DFT results

Au5GeSb [P4/mmm] | PBEsol | bulk resistivity at room temperature: 29.0 uOhm cm
MgYRh4 [#216] | PBEsol | bulk resistivity at room temperature: 32.7 uOhm cm
BaZn3Al4 [#123], fixed CaZn3Al4 cell | r2SCAN | bulk resistivity at room temperature: 9.5 uOhm cm
Sr2RuAgN [#123] | r2SCAN (remark: doubtful) | bulk resistivity at room temperature: 9.8 uOhm cm
tungsten [#229], +0.75% uniaxial deformation along [110] | PBEsol | bulk resistivity at room temperature: 5.2 uOhm cm [experiment: unstrained W (Im-3m): resistivity 5.28 μΩ cm (polycrystal, 293 K, handbook value)]
Hf3Ta2NbC6 [#164] | PBEsol | bulk resistivity at room temperature: 17.2 uOhm cm
RuCu3 [#139] | PBEsol | bulk resistivity at room temperature: 24.6 uOhm cm
Hf2Nb2N3 [#44], fixed Hf2W2N3 cell | r2SCAN | bulk resistivity at room temperature: 42.5 uOhm cm
SrMgRh2Ge2 [P-3m1], on the lattice of CaMgRh2Ge2 | r2SCAN | bulk resistivity at room temperature: 17.7 uOhm cm
LaRu2GeSi [#107] | r2SCAN | bulk resistivity at room temperature: 18.2 uOhm cm
ScHfSb [#129] | r2SCAN | bulk resistivity at room temperature: 44.5 uOhm cm
HfGaAl [P4/nmm] | r2SCAN | bulk resistivity at room temperature: 22.6 uOhm cm
Ca2CuZn6 [#164] | r2SCAN | bulk resistivity at room temperature: 27.0 uOhm cm
Nb5W2 [#166] | r2SCAN | bulk resistivity at room temperature: 15.0 uOhm cm
lutetium disilicide [#141] | r2SCAN | bulk resistivity at room temperature: 31.1 uOhm cm
CaLuGaSi [#38], fixed CaLaGaSi cell | r2SCAN | bulk resistivity at room temperature: 93.5 uOhm cm
Ca3Y [#221] | PBEsol | bulk resistivity at room temperature: 88.7 uOhm cm
PtAu [#59] | PBEsol | bulk resistivity at room temperature: 8.8 uOhm cm [experiment: Au0.5Pt0.5 (alloy): resistivity 43.5 μΩ cm (quenched single-phase solid solution, approximate maximum near 50% Au)]
MoRh2Cu [#47] | PBEsol | bulk resistivity at room temperature: 12.3 uOhm cm
Y3Ir2CuAl3 [P-62m] | r2SCAN | bulk resistivity at room temperature: 40.2 uOhm cm
CaNiRuGe2 [#119] | PBEsol | bulk resistivity at room temperature: 16.5 uOhm cm
TaPd3 [P63/mmc] | PBEsol | bulk resistivity at room temperature: 23.4 uOhm cm
ZrNbSe4 [#119], -1.5% [001] uniaxial strain, lateral dimensions fixed | PBEsol | bulk resistivity at room temperature: 121.3 uOhm cm
Rh2ZnAl [#225] | r2SCAN | bulk resistivity at room temperature: 3.2 uOhm cm